Computed values

HSE run on LiAc2FeO6 (Fm-3m, cubic) finished: calculated direct band gap = 2.80 eV, calculated band gap with SOC = 2.49 eV
HSE run on HfSeS (C2/m, monoclinic) finished: calculated direct band gap = 1.38 eV, calculated band gap with SOC = 1.11 eV, calculated direct gap Eg,dir with spin-orbit coupling included = 1.28 eV
r²SCAN run on CsNa(NH2)2 (P3_221, trigonal) finished: calculated direct band gap = 2.63 eV
HSE run on Ag3InF8 (P1, triclinic) finished: calculated direct band gap = 0.90 eV
HSE run on Fe5O7 (Cm, monoclinic) finished: calculated direct band gap = 1.34 eV
r²SCAN+rVV10 run on C6H4BO2Br (C2/c, monoclinic) finished: calculated direct band gap = 3.87 eV
r²SCAN+rVV10 run on LiTlHfCl6 (P-31c) finished: calculated direct band gap = 3.86 eV, calculated band gap with SOC = 3.50 eV
HSE run on C12H10Br2N2 (P2_1/c, monoclinic) finished: calculated direct band gap = 3.86 eV, calculated band gap with SOC = 3.86 eV
HSE run on Sr3CaTa2O9 (P21/c) finished: calculated direct band gap = 5.38 eV, calculated band gap with SOC = 5.31 eV, calculated direct gap Eg,dir with spin-orbit coupling included = 5.31 eV
GW (G₀W₀@r²SCAN) run on BaSr(CO3)2 (C2/c, monoclinic) finished: calculated direct band gap = 8.19 eV, Z(VBM) = 0.80, quasiparticle weight at the conduction band minimum = 0.87, calculated band gap with SOC = 8.04 eV, calculated direct gap Eg,dir with spin-orbit coupling included = 8.20 eV
HSE run on Na2ClF (P4/nmm, tetragonal) finished: calculated direct band gap = 6.48 eV, calculated band gap with SOC = 6.43 eV
HSE run on NaTlGeF6 (P312, trigonal) finished: calculated direct band gap = 6.42 eV, calculated band gap with SOC = 6.10 eV, calculated direct gap Eg,dir with spin-orbit coupling included = 6.22 eV
HSE run on RbCdGaF6 (Imma, orthorhombic) finished: calculated direct band gap = 6.34 eV, calculated band gap with SOC = 6.33 eV
HSE run on Ac2IrO6 (P21/c) finished: calculated direct band gap = 2.04 eV
r²SCAN+rVV10 run on Ni(IO3)2·2H2O (Pbca) finished: calculated direct band gap = 2.32 eV, calculated band gap with SOC = 2.24 eV
HSE run on Rb3Sr2PuO6 (C2/m, monoclinic) finished: calculated direct band gap = 3.15 eV
r²SCAN+rVV10 run on AgAl2Te3Br (Cm, monoclinic) finished: calculated direct band gap = 1.70 eV, calculated band gap with SOC = 1.63 eV
HSE run on C10H10N2O3 (P21) finished: calculated direct band gap = 4.66 eV, calculated band gap with SOC = 4.64 eV
HSE run on Cs2BaI2Cl2 (I4/mmm, tetragonal) finished: calculated direct band gap = 4.99 eV, calculated band gap with SOC = 4.67 eV, calculated direct gap Eg,dir with spin-orbit coupling included = 4.67 eV
HSE run on FrHfCl14 (P1, triclinic) finished: calculated direct band gap = 0.07 eV
HSE run on Ba2CeCo2O6 (C2/m) finished: calculated direct band gap = 2.80 eV
GW (G₀W₀@r²SCAN) run on KSmGeSe4 (P2_1, monoclinic) (remark: 4f levels left out) finished: calculated direct band gap = 3.20 eV, Z(VBM) = 0.78, quasiparticle weight at the conduction band minimum = 0.80 [experimental value: band gap 2.2 eV]
HSE run on Cs2SrSnO4 (I-4, tetragonal) finished: calculated direct band gap = 4.25 eV, calculated band gap with SOC = 4.22 eV, calculated direct gap Eg,dir with spin-orbit coupling included = 4.22 eV
HSE run on C9H11Cd2NO13 (P-1, triclinic) finished: calculated direct band gap = 4.48 eV, calculated band gap with SOC = 4.34 eV